DFT results

BaReO3 [P63/mmc] was studied in DFT (r2SCAN), where its heat of formation equals -2.3 eV/atom.
ZrIrH7 [C2/m, No. 12] was studied in DFT (r2SCAN), where its volumetric mass density equals 5.52 g cm⁻³, its energy above the lowest-energy combination of other phases equals -16 meV per atom and its cohesive energy equals 3.53 eV/atom.
BaMnSi2O6 [Pmn2_1, No. 31] was studied in r2SCAN+U, where its volumetric mass density equals 3.75 g cm⁻³.
CoRu2O4 [Fd-3m] was studied in r2SCAN+U, where its volume per atom equals 11 A^3/atom.
Within DFT (r2SCAN), sodium metaborate [P2_1/c, No. 14] is found to have a volume per atom of 10 A^3/atom. As measured, NaBO2 (R-3c) has a volume of 11.08 Å³/atom (diffraction).
Within DFT (r2SCAN), yttrium oxybromide [P4/nmm, No. 129] is found to have a heat of formation of -3.2 eV/atom.
FeOsO4 [P312, No. 149] was studied in r2SCAN+U, where its heat of formation equals -1.4 eV/atom.
Within r2SCAN+rVV10, NaHoF4 [P3] is found to have a volume per atom of 12 A^3/atom.
FeRh4 [I4/m, No. 87] was studied in DFT (r2SCAN), where its heat of formation equals -0.1 eV/atom.
The (0001) facet of Pd6AuCd [P-6m2, No. 187] was studied in DFT (r2SCAN), where its surface formation energy equals 1.3 J/m2.
Within DFT (r2SCAN), ordered Li2Zr0.5Ti0.5O3 [C2/m, No. 12] is found to have a magnetization M of 0.0 μB/atom.
Sr7Fe2O10 [R-3m, No. 166] was studied in DFT (r2SCAN), where its volumetric mass density equals 4.90 g cm⁻³, its energy above the lowest-energy combination of other phases equals 98 meV per atom and its cohesive energy equals 5.26 eV/atom.
Within DFT (r2SCAN), UPt2GaSi [I4mm, No. 107] is found to have a heat of formation of -0.8 eV/atom.
Eu2SF2 [P-3m1, No. 164] was studied in DFT (r2SCAN) (remark: the magnetic order is undecided), where its magnetization M equals 2.8 μB/atom.
Hf2Ni6Be11 [R-3m, No. 166] was studied in DFT (r2SCAN), where its magnetization M equals 0.0 μB/atom.
lithium bromide [P6_3/mmc, No. 194] was studied in hybrid DFT (HSE06), where its calculated direct band gap equals 6.18 eV. In the lab, LiBr (Fm-3m) shows a band gap of 7.9 eV.